1. monoclinic As<sub>3</sub>Sr<sub>2</sub>Zn<sub>2</sub> (C2/m): SevenNet-l3i5 (machine-learned potential) atomic volume 25 Å3/atom; vs experiment: volume = 23.86 Å³/atom (173 K, diffraction)